Simulation summary

Calculations on HfSiGe$_2$ (R3m) with PBE (remark: without LO-TO splitting) yield a highest Γ-point phonon frequency of 331 1/cm.

Calculations on SrSi2 (P-3m1) with LDA (remark: without LO-TO splitting) yield a highest Γ-point phonon frequency of 423 1/cm.

Calculations on Si3GeO8 (Cmmm) with MACE-MPA-0+D3(BJ) (machine-learned potential) (remark: without LO-TO splitting) yield a highest Γ-point phonon frequency of 918 1/cm.

Calculations on ordered Sn$_{0.25}$Ge$_{0.75}$Te (R3m) with r2SCAN (remark: without LO-TO splitting) yield a highest Γ-point phonon frequency of 152 1/cm.

With LDA, we obtain for La$_2$SSe$_2$ (P$\bar{6}$m2) (remark: without LO-TO splitting) a highest Γ-point phonon frequency of 332 1/cm.

Calculations on SiGe (P63mc) (-4.5% biaxial strain in the (11-20) plane, other dimensions held) with Tersoff (force field) (remark: without LO-TO splitting) yield a highest Γ-point phonon frequency of 578 1/cm. Experiment gives Si0.5Ge0.5 (diamond-type random alloy, Fd-3m) a highest zone-centre phonon of 490 cm⁻¹ (film, 300 K, Raman scattering).

Calculations on HgZnSSe (Pmm2) with LDA (remark: without LO-TO splitting) yield a highest Γ-point phonon frequency of 286 1/cm.

Calculations on K$_5$CuSe$_3$ (P$\bar{6}$2m) with SevenNet-l3i5 (machine-learned potential) (remark: without LO-TO splitting) yield a highest Γ-point phonon frequency of 179 1/cm.

Calculations on vacancy-ordered double perovskite cesium tin(IV) iodide (under uniaxial strain of +1% in the [001] direction) with LDA (remark: without LO-TO splitting) yield a highest Γ-point phonon frequency of 164 1/cm.

Calculations on ordered WS$_{0.5}$Se$_{1.5}$ (P3m1) (under uniaxial strain of -0.5% in the [1$\bar{1}$00] direction) with PBE+D3(BJ) (remark: without LO-TO splitting) yield a highest Γ-point phonon frequency of 413 1/cm.

Calculations on rock-salt NbC (Fm-3m) with MACE-MPA-0 (machine-learned potential) (remark: without LO-TO splitting) yield a highest Γ-point phonon frequency of 429 1/cm. As measured, it has a zone-centre TO phonon of 17 THz (zone-centre optical mode, TO and LO not distinguished).

Calculations on half-Heusler HfNiSi with r2SCAN (remark: without LO-TO splitting) yield a highest Γ-point phonon frequency of 309 1/cm.